compound, symmetry, case, theory, remark, top zone-centre optical mode [cm⁻¹], lab value
ZrAl, P-6m2, -, PBE, without LO-TO splitting, 295, -
PbYPS, P4/mmm, -4.5% equibiaxial strain in (001), RPBE, without LO-TO splitting, 254, -
KNbO3, Pm-3m, "+2% biaxial strain in the (001) plane, other dimensions held", PBEsol, without LO-TO splitting, 471, "unstrained KNbO3 (cubic, Pm-3m): highest zone-centre phonon 826 cm⁻¹ (710 K, LO3 mode, IR reflectance)"
wurtzite cadmium telluride, -, -, PBEsol, without LO-TO splitting, 144, CdTe (F-43m): highest zone-centre phonon 141 cm⁻¹ (Raman scattering)